GeBiSbTe4 (space group Pm)
functional: HSE
computed E<sub>gap</sub>: 0.48 eV
lab value: GeBiSbTe4 (trigonal, R-3m): band gap = 0.2 eV

Hf<sub>3</sub>TaRh<sub>2</sub> (space group P4/mmm, #123), (110) facet, slab thickness = 4.6 Å
functional: PBEsol+DMFT
computed E<sub>gap</sub>: 0.00 eV

MgC<sub>2</sub> (space group P4<sub>2</sub>/mnm, #136)
functional: HSE
computed E<sub>gap</sub>: 3.79 eV

RhSb, (001)-oriented film, thickness ~10 Å, Ge replacing the outermost Sb atoms
functional: TM
computed E<sub>gap</sub>: 0.00 eV

PbSnS2 (space group P-3m1), (10-10) surface, 11.9 Å film
functional: HSE
remark: doubtful: the cells may differ in a second way, such as a distortion that only some of them made, so their differences needn't come from the stated change
computed E<sub>gap</sub>: 1.37 eV
lab value: bulk PbSnS2 (Pnma): optical gap = 1.05 eV

SrMg<sub>2</sub>I<sub>6</sub> (space group C2/m, #12)
functional: HSE06+D3
computed E<sub>gap</sub>: 4.40 eV

Mn3Pt (space group Pm-3m), (311) surface, 5.4 Å film
functional: HSE
computed E<sub>gap</sub>: 0.00 eV
lab value: bulk Mn3Pt (cubic L1_2, Pm-3m): band gap = 0 eV (metallic, no gap)

Y<sub>5</sub>RuCu<sub>4</sub>, (110)-oriented film, thickness ~7 Å, Ag replacing the outermost Cu atoms
functional: r²SCAN
computed E<sub>gap</sub>: 0.00 eV

CaInN (space group P4/nmm, #129), (110) facet, slab thickness = 10.2 Å
functional: MS0
computed E<sub>gap</sub>: 0.00 eV

ZnHfO<sub>3</sub> (space group R3c, #161)
functional: HSE
computed E<sub>gap</sub>: 5.36 eV

Hf<sub>5</sub>Ru<sub>4</sub>Co (space group P4/mmm, #123), (101) facet, slab thickness = 6.3 Å
functional: r²SCAN
computed E<sub>gap</sub>: 0.00 eV

Fe5Pt4Pd (space group P4/mmm)
functional: r²SCAN
computed E<sub>gap</sub>: 0.00 eV

Ca<sub>2</sub>CdSb<sub>2</sub> (space group Pnma, #62), (001) facet, slab thickness = 8.7 Å
functional: HSE03
computed E<sub>gap</sub>: 0.84 eV

CsScS2 (space group R3m), (11-20) surface, 5.7 Å film
functional: HISS
computed E<sub>gap</sub>: 3.16 eV

Sr<sub>2</sub>Pt<sub>4</sub>Si<sub>3</sub> (space group I-4m2, #119)
functional: HSE
computed E<sub>gap</sub>: 0.00 eV

ZrTiZnGa (space group I-4m2, #119), (100) facet, slab thickness = 8.3 Å
functional: HSE
computed E<sub>gap</sub>: 0.00 eV

ZrCu2Zn (space group Fm-3m), (110) surface, 4.3 Å film
functional: HSE12s
computed E<sub>gap</sub>: 0.00 eV

SmScGe (space group I4/mmm, #139), (100) facet, slab thickness = 8.6 Å
functional: GGA-PBEsol
computed E<sub>gap</sub>: 0.00 eV

AgCuF6 (space group R-3), (11-20) surface, 7.9 Å film
functional: HISS
computed E<sub>gap</sub>: 2.20 eV

CuBiS<sub>2</sub> (space group R-3m, #166)
functional: r2SCAN+rVV10
computed E<sub>gap</sub>: 1.01 eV
lab value: CuBiS2 (Pnma): band gap = 1.65 eV (approximate value)

NdCoSb2 (space group P4/nmm)
functional: HSE
computed E<sub>gap</sub>: 0.00 eV

YbAl3, (311) film, about 8 Å thick
functional: HSE
computed E<sub>gap</sub>: 0.00 eV

Al<sub>2</sub>GaTe<sub>3</sub> (space group C2/m, #12)
functional: LDA
computed E<sub>gap</sub>: 0.00 eV

AgAuCl<sub>4</sub> (space group C2/c, #15)
functional: rVV10
computed E<sub>gap</sub>: 0.42 eV

CsLi<sub>2</sub>BiBr<sub>6</sub> (space group R-3, #148), (11-20) facet, slab thickness = 3.5 Å
functional: HSE
computed E<sub>gap</sub>: 2.08 eV

V2Ru (space group P-3m1), (0001) surface, 13.3 Å film
functional: r2SCAN+D3(BJ)
computed E<sub>gap</sub>: 0.00 eV

TlFeS<sub>2</sub> (space group C2/m, #12)
functional: HSE
remark: not the ground state; doubtful
computed E<sub>gap</sub>: 0.00 eV

AgTeSe<sub>4</sub> (space group P2/c, #13), (110) facet, slab thickness = 11.9 Å
functional: HSE
computed E<sub>gap</sub>: 0.00 eV

Pb<sub>2</sub>SnMgTe<sub>4</sub> (space group P-1, #2)
functional: GGA-PBEsol
computed E<sub>gap</sub>: 0.35 eV

NiSn<sub>2</sub> (space group Pnma, #62)
functional: r2SCAN+rVV10
computed E<sub>gap</sub>: 0.00 eV

Ti<sub>3</sub>TaS<sub>2</sub>Te<sub>5</sub>Se (space group Pm, #6)
functional: HSE12s
computed E<sub>gap</sub>: 0.00 eV

HfNb2Si2, (100) film, about 10 Å thick (on the ordered crystal's own axes), with Ti for the outermost Nb
functional: HSE
computed E<sub>gap</sub>: 0.00 eV